1. chalcopyrite CdGeAs2, Cd-site Te, 1 in every 8 substituted: HSE06 hybrid DFT computed widest gap near the Fermi level 0.251 eV, computed gap between filled and empty levels 0.251 eV [experiment: undoped CdGeAs2 (I-42d): band gap = 0.57 eV]
2. ZnBaCO3F2 (space group No. 176), F-site Br, 1 in every 12 substituted: r2SCAN+D3(BJ)-ATM computed widest gap near the Fermi level 5.360 eV, computed gap between filled and empty levels 5.360 eV
3. Rb2LiAsO4 (space group Cmc21): DSH computed widest gap near the Fermi level 8.369 eV, computed gap between filled and empty levels 8.369 eV
4. titanite-type CaGe2O5 (space group No. 15), Ge-site Au (4-fold site), 1 in every 8 substituted: DFT (PBEsol) (remark: doubtful) computed widest gap near the Fermi level 0.785 eV
5. V3SrO7 (space group No. 59), vanadium-site Au (10-fold site), dopant: Au, 16.7%: HSE06 hybrid DFT computed widest gap near the Fermi level 2.442 eV, computed gap between filled and empty levels 2.442 eV, net spin moment of the cell 4 μB, largest spin moment on one atom 0.773 μB
6. Al3In4P7 (space group No. 160), neutral In monovacancy (site 4 of 4), 42-atom supercell: r2SCAN meta-GGA (remark: doubtful) computed widest gap near the Fermi level 0.925 eV
7. Al3GaPAs3 (space group No. 25), Ga-site Zn, 1 in every 4 substituted: HSE06 hybrid DFT computed widest gap near the Fermi level 1.869 eV, computed gap between filled and empty levels 0.000 eV
8. Zn2MgS3 (space group No. 119), S-site As (next to 4 Zn), dopant: As, 6.67%: HSE06 hybrid DFT computed widest gap near the Fermi level 2.033 eV, computed gap between filled and empty levels 0.832 eV, net spin moment of the cell 1 μB, largest spin moment on one atom 0.307 μB